Simulation summary

[PBEsol] rhombohedral Hf₂Mn₃Fe in R-3m, #166, +2% uniaxial strain along [0001], other dimensions held (remark: without LO-TO splitting): top zone-centre optical mode = 324 1/cm
[r2SCAN] MgZn2O3 in I-4m2, -1.5% biaxial strain in the (110) plane: lattice thermal conductivity at 300 K, averaged over x, y and z = 33.81 W/mK, κL (⊥ c, 300 K) = 37.76 W/mK, orientation-averaged phonon thermal conductivity at 300 K for isotopically pure material = 36.60 W/mK
[PBEsol] monoclinic BiSbTe₃ in P2₁/m, #11: E_f = -0.1 eV atom⁻¹
[OFR2] double perovskite Sr₂AlTaO₆: V/N = 12 Å³ per atom
[PET-OMat-S (machine-learned potential)] rhombohedral Ta₂Nb₃V in R-3m, #166: V/N = 18 Å³ per atom
[PBEsol] hexagonal Ti₂AuAgAl₂ in P-6m2, #187 (remark: without LO-TO splitting): top zone-centre optical mode = 321 1/cm
[HSE06] Pb4SnS4Se in R-3m: V/N = 27 Å³ per atom
[HSE03+SOC] hexagonal BaP in P-62m, #189, on the lattice of CaP: theoretical E_gap = 0.3 eV
[r2SCAN] tetragonal CrRh₄CuGa₂ in P4/mmm, #123, at 7.5 GPa: a = 4.159 Å, c-axis length = 5.942 Å, D_calc = 10.77 g/cc, ⟨dNN⟩ = 2.555 Å, shortest center-to-vertex distance in the Cu coordination polyhedron = 2.557 Å, d_max from Cu to its first coordination shell = 2.557 Å
[r2SCAN] rhombohedral SnSi₇ in R3m, #160, -2% biaxial strain in the (0001) plane: V/N = 21 Å³ per atom
[r2SCAN] orthorhombic La₂SeSF₂ in Imm2, #44: D_calc = 5.713 g/cc, ⟨dNN⟩ = 2.654 Å, average bond length from S to its 12 closest atoms = 3.164 Å, average bond length from Se to its 12 closest atoms = 3.174 Å
[r2SCAN] orthorhombic HfRhNiCu in Pmmm, #47: frequency of the lowest Γ-point optical mode (negative values denote imaginary frequencies) = 131.3 1/cm
[LDA] monoclinic Na₃Ti₂CoO₆ in C2/m, #12 (remark: doubtful: it includes the strain energy of another functional's geometry): excess enthalpy over a mechanical mixture of R-3m NaCoO₂ and R-3m NaTiO₂ = -91.14 meV atom⁻¹
[TASK] filled β-cristobalite-type CsTaN2 in Fd-3m: theoretical smallest valence-to-conduction band gap at the same k-point = 2.905 eV [experimental value: band gap 2.2 eV (powder, diffuse reflectance)]
[SevenNet-l3i5 (machine-learned potential)] monoclinic K₂SrPb₂Se₄ in C2/m, #12: frequency of the lowest Γ-point optical mode (negative values denote imaginary frequencies) = 24.14 1/cm
[PBEsol] tetragonal Co₂HfSi₂ in I4/mmm, #139, +1.5% biaxial strain in the (100) plane: frequency of the lowest Γ-point optical mode (negative values denote imaginary frequencies) = 138.0 1/cm
[PBEsol] rhombohedral Cs₂FBr in R-3m, #166: E_f = -2.2 eV atom⁻¹
[PBEsol] monoclinic HfGe₃O₈ in C2/m, #12: frequency of the lowest Γ-point optical mode (negative values denote imaginary frequencies) = 67.63 1/cm, lattice thermal conductivity at 300 K, averaged over x, y and z = 10.30 W/mK, orientation-averaged phonon thermal conductivity at 300 K for isotopically pure material = 10.46 W/mK
[LDA] SrH2S2 in P-3m1: E_f = -1.0 eV atom⁻¹
[r2SCAN] tetragonal Ta₅Mn in P4/mmm, #123: D_calc = 15.84 g/cc, ⟨dNN⟩ = 2.760 Å, a = 3.180 Å, c-axis length = 9.950 Å, average distance from the Mn site to its 8 nearest neighbors = 2.695 Å
[HSE06] orthorhombic ZrGeO₄ in Cmmm, #65, +0.8% biaxial strain in the (010) plane: a = 6.557 Å, b = 6.654 Å, c-axis length = 3.084 Å, D_calc = 5.625 g/cc, ⟨dNN⟩ = 1.947 Å, shortest center-to-vertex distance in the Ge coordination polyhedron = 1.896 Å
[WC] rhombohedral Fe₂O₃ in R-3c, #167: D(E) averaged from about 0.2 eV below to about 0.2 eV above EF = 0.821 states/eV per atom, spin polarisation of the electronic states near the Fermi level = -99.65 %, largest on-site spin moment = 0.912 μ_B [experimental value: ordered moment 5 μB (α, corundum, for Fe)]
[r2SCAN] rhombohedral MgCdZn₃Se₅ in R3m, #160: reciprocal of the direction-averaged inverse hole effective mass = 0.410 m_0
[r2SCAN] tetragonal NbPd in P4/mmm, #123: elastic-constant Debye temperature TD = 357.5 K
[r2SCAN] rhombohedral PbZn₄Se₂Te₃ in R3m, #160: V/N = 29 Å³ per atom
[r2SCAN] monoclinic YAgSn₂S₄ in P2/m, #10, -2% uniaxial strain along [001]: V/N = 23 Å³ per atom
[SevenNet-0 (machine-learned potential)] tetragonal NaAcPH in P4/nmm, #129 (remark: without LO-TO splitting): top zone-centre optical mode = 967 1/cm
[PBEsol] orthorhombic NbTi₂MoB₄ in Amm2, #38: D(E) averaged from about 0.2 eV below to about 0.2 eV above EF = 0.310 states/eV per atom, VRH shear modulus G = 209.6 GPa, VRH-averaged elastic modulus E = 496.9 GPa, VRH Poisson's ratio = 0.185, polycrystalline longitudinal sound velocity = 9.121 km s⁻¹, transverse wave speed cT in a polycrystalline solid = 5.668 km s⁻¹
[PBEsol+SOC] trigonal NaLiHfF₆ in P312, #149: theoretical E_gap = 7.6 eV
[r2SCAN] monoclinic MgHgZnSSe₂ in Cc, #9: average bond length from Mg to its 4 closest atoms = 2.532 Å, average bond length from Hg to its 4 closest atoms = 2.640 Å
[OFR2] PdSe2 in Pa-3: V/N = 20 Å³ per atom [experimental value: PdSe2 (Pbca): volume 21.20 Å³/atom (diffraction)]
[PBEsol] CsNaSe in P4/nmm (remark: without LO-TO splitting): top zone-centre optical mode = 189 1/cm